{"compound": "Sn4TiS4Se6", "space_group": "P3m1", "system": "+1.5% biaxial strain in the (0001) plane", "method": "HSE06+D3(BJ)", "theoretical minimum vertical band gap [eV]": 0.999, "strain-induced change in total energy [meV atom⁻¹]": 4.816, "average in-plane stress (tensile positive) [GPa]": 2.198}
{"compound": "Ba2 O3 Sc1", "space_group": "Immm, No. 71", "system": "+1.5% uniaxial strain parallel to [001]", "method": "AM05", "theoretical band gap [eV]": 0.00}
{"compound": "H1 O1 Sc1 Se1", "space_group": "P21/m, No. 11", "method": "PBEsol", "transverse sound velocity vt of the polycrystalline aggregate [km s⁻¹]": 2.634, "θD from the mean sound velocity [K]": 365.5}
{"compound": "NaGeAs", "space_group": "P63mc", "method": "r²SCANh", "theoretical minimum vertical band gap [eV]": 1.400}
{"compound": "Al1 B2 N3", "space_group": "P63mc, No. 186", "system": "under an applied pressure of 12 GPa", "method": "r²SCAN", "remark": "without LO-TO splitting", "maximum zone-center phonon frequency (no LO-TO splitting) [cm-1]": 1297}
{"compound": "Al1 Br1 H1", "space_group": "Immm, No. 71", "method": "PBEsol", "theoretical minimum vertical band gap [eV]": 0.668}
{"compound": "Pb3 S1 Sn1 Te3", "space_group": "Pmm2, No. 25", "method": "optB88-vdW", "remark": "without LO-TO splitting", "maximum zone-center phonon frequency (no LO-TO splitting) [cm-1]": 186}
{"compound": "La1 Mg1 Y1", "space_group": "I4mm, No. 107", "system": "under +2.25% shear between [110] and [001]", "method": "HSE12", "DOS near EF (about ±0.4 eV) [states/eV per atom]": 0.910, "strain-induced change in total energy [meV atom⁻¹]": 1.644, "shear stress [GPa]": 0.753}
{"compound": "Pb2Sn2S3Se", "space_group": "R-3m", "method": "HISS+SOC", "remark": "doubtful: the gap is so narrow that the bands may be crossed or inverted", "theoretical minimum vertical band gap [eV]": 0.089}
{"compound": "2H-WTe2", "system": "(0001) plane strained biaxially by +2.4%, remaining dimensions unchanged", "method": "CAM-B3LYP", "theoretical band gap [eV]": 3.24, "experiment": "WTe2 (1T' monolayer, Pmn21): band gap = 0.06 eV (monolayer, film, doped, ARPES)"}
{"compound": "Cd3Zn5O8", "space_group": "P3m1", "system": "on the lattice of Mg3Zn5O8", "method": "HSE03", "theoretical minimum vertical band gap [eV]": 0.886}
{"compound": "K2 Nb1 O6 Ta1", "space_group": "Imm2, No. 44", "system": "(010)-plane biaxial strain: -1%", "method": "r²SCAN", "remark": "doubtful: the cell's symmetry or starting geometry may have kept it from a lower structure", "average nearest-neighbor distance ⟨dNN⟩ [Å]": 2.153}